DFT-PBE run on tetragonal KIn2CSb [No. 99], biaxially strained by +3% in the (001) plane finished: volume per atom = 30 Å³/atom
PET-MAD-S 1.6 (machine-learned potential) run on monoclinic ordered W0.125Mo0.875 [No. 10], biaxially strained by +2.4% in the (100) plane finished: volume per atom = 16 Å³/atom
DFT-PBE run on orthorhombic ordered Si0.5Ge0.5 [No. 51] finished: volume per atom = 22 Å³/atom
PET-MAD-S 1.6 (machine-learned potential) run on hexagonal GaP [No. 194] finished: volume per atom = 17 Å³/atom; vs experiment: GaP (F-43m): volume = 20.24 Å³/atom (diffraction)
DFT-PBEsol run on rock-salt AlSb finished: volume per atom = 23 Å³/atom; vs experiment: AlSb (F-43m): volume = 28.86 Å³/atom (diffraction)
MACE-MPA-0 (machine-learned potential) run on orthorhombic MnFeNi [No. 44], biaxially strained by -1.2% in the (001) plane finished: volume per atom = 11 Å³/atom
DFT (LDA) run on CuGe3Te4 [Cmmm] finished: volume per atom = 24 Å³/atom
DFT-r2SCAN run on rhombohedral TiVCSi [No. 160] finished: volume per atom = 12 Å³/atom